Calculated properties

PtRhMnMg (F-43m); LDA (remark: doubtful: it includes the strain energy of another functional's geometry); E_form: -0.3 eV atom⁻¹
NiPd7Pt4 (P-3m1); HSE06; average DOS within approximately ±0.4 eV of the Fermi level: 0.652 states/eV per atom; spin polarisation in the vicinity of the Fermi level: -44.28 %; largest local spin magnetic moment μ_spin: 1.365 Bohr magnetons
CaRhZn (C2/m), neutral Ca vacancy, 36-atom cell, from the pure elements; PBEsol (remark: doubtful: it relaxed to a cell whose proportions differ from the given one's by over 8%); defect formation enthalpy ΔH_f: 1.6 eV
Cd5SeTe4 (I-4m2), (100) surface, 4.5 Å film; r2SCAN; computed lowest direct band-gap energy E_dir: 2.117 eV [observed: bulk Cd5SeTe4 (alloy, F-43m): band gap = 1.43 eV (photoluminescence)]